{"compound": "BeZn2O3", "space_group": "Imm2", "method": "DFT-r2SCAN", "heat of formation [eV per atom]": -2.02}
{"compound": "Hg2PbGeP4", "space_group": "I-4", "method": "WC", "average volume per atom [Å^3/atom]": 24.4}
{"compound": "PtNiAgAl3", "space_group": "P4mm", "method": "MACE-MPA-0 (machine-learned potential)", "remark": "doubtful: it relaxed to a cell whose proportions differ from the given one's by over 8%", "heat of formation [eV per atom]": -0.55}
{"compound": "LaCo2Si", "space_group": "R-3m", "method": "DFT-HSE06", "bulk elastic modulus [GPa]": 111}
{"compound": "Mg7Sn", "space_group": "Fm-3m", "method": "DFT (LDA)", "remark": "doubtful: the k-mesh, or the interpolation on it, may be too coarse", "DOS within ~0.2 eV of EF [states/eV per atom]": 0.453}
{"compound": "Hf2GaSb3", "space_group": "P-4m2", "system": "constrained to the Hf2SnSb3 lattice", "method": "DFT-r2SCAN", "remark": "doubtful", "Drude ħω_p (c-axis component) [eV]": 2.264, "ρ × λ parallel to the c axis [10⁻¹⁶ Ω m²]": 55.42}
{"compound": "Si2CGe", "space_group": "Fmm2", "system": "ε_[001] = -1.6%, uniaxial", "method": "GFN1-xTB (tight binding)", "calculated bandgap energy [eV]": 0.00}
{"compound": "Mg2GeO4", "space_group": "Imma", "system": "at 16 GPa", "method": "DFT-r2SCAN", "lowest zone-center optical phonon frequency (negative if imaginary) [cm^-1]": 167.3, "⟨ε∞⟩": 3.120, "polarization-averaged long-wavelength refractive index": 1.766, "expt.": "Mg2GeO4 (spinel, Fd-3m) at ambient pressure: refractive index 1.768 (at 589 nm)"}
{"compound": "KAlC2O6", "space_group": "R-3", "method": "DFT-HSE06", "calculated direct band gap [eV]": 7.072}
{"compound": "RbAlPH", "space_group": "P63mc", "method": "DFT-HSE06", "unit-cell edge length a [angstrom]": 3.969, "unit-cell edge length c [angstrom]": 12.77, "density [g/cc]": 2.753, "mean nearest-neighbour (NN) spacing [angstrom]": 2.107, "minimum first-shell distance around Al [angstrom]": 1.660, "longest Al bond length in the first coordination shell [angstrom]": 1.660}
{"compound": "Tl3InF4", "space_group": "I4mm", "method": "rVV10", "remark": "doubtful: the cell and its end members may not have kept one structure", "energy of mixing ΔE_mix (reference states: TlF and InF, both in space group P4/nmm) [meV per atom]": -2.550}
{"compound": "Ta2ZrSi2C5", "space_group": "P3m1", "system": "constrained to the Ta2TiSi2C5 lattice", "method": "DFT (LDA)", "DOS within ~0.2 eV of EF [states/eV per atom]": 0.347}
{"compound": "Ti3Cu2", "space_group": "I4/mmm", "system": "at 8 GPa", "method": "HSE03", "DOS within ~0.2 eV of EF [states/eV per atom]": 0.809}
{"compound": "Cd2AlBiO6", "space_group": "R3", "method": "r2SCAN0", "calculated direct band gap [eV]": 2.909}
{"compound": "TiRuAl5", "space_group": "P4/mmm", "method": "PET-OMAD-S (machine-learned potential)", "bulk elastic modulus [GPa]": 113}
{"compound": "TaRu3AlZn", "space_group": "I4/mmm", "method": "DFT-HSE06", "heat of formation [eV per atom]": -0.59}
{"compound": "Hf2SnS6", "space_group": "P-3m1", "method": "M06-SX", "calculated direct band gap [eV]": 2.850}
{"compound": "Ir5Al4Ge", "space_group": "P4/mmm", "system": "ε_[110] = +1%, uniaxial", "method": "HISS", "average volume per atom [Å^3/atom]": 13.4}
{"compound": "Y2SiS", "space_group": "R-3m", "method": "DFT-PBEsol", "elastic stiffness constant C13 [GPa]": 58.47, "elastic stiffness constant C33 [GPa]": 132.4, "elastic stiffness constant C44 [GPa]": 72.57, "Poisson's ratio from the Hill-averaged bulk and shear moduli": 0.278, "longitudinal acoustic velocity (polycrystalline average) [km s⁻¹]": 5.512, "transverse sound velocity vt of the polycrystalline aggregate [km s⁻¹]": 3.058}
{"compound": "ScSbO4", "space_group": "Cmmm", "method": "WC", "average electron effective mass [m_0]": 0.32}
{"compound": "Nb2CuGe", "space_group": "P4/mmm", "method": "DFT-PBEsol", "DOS within ~0.2 eV of EF [states/eV per atom]": 0.418, "Fermi velocity averaged over the Fermi surface [10⁵ m/s]": 5.277, "GH [GPa]": 52.63, "Young's modulus (Voigt–Reuss–Hill average) [GPa]": 144.0, "elastic stiffness constant C11 [GPa]": 204.4, "elastic stiffness constant C12 [GPa]": 187.8}
{"compound": "ordered Ba0.8Ca0.2Se", "space_group": "R-3m", "method": "DFT-r2SCAN", "heat of formation [eV per atom]": -2.35}
{"compound": "Ca2NH (dicalcium nitride hydride)", "space_group": "R3m", "method": "DFT-r2SCAN", "average volume per atom [Å^3/atom]": 16.4, "expt.": "Ca2NH (Fd-3m): volume 16.28 Å³/atom (293 K, diffraction)"}
{"compound": "YHCl2", "space_group": "P63/mmc", "method": "r2SCAN+D3(BJ)", "lowest zone-center optical phonon frequency (negative if imaginary) [cm^-1]": 23.61}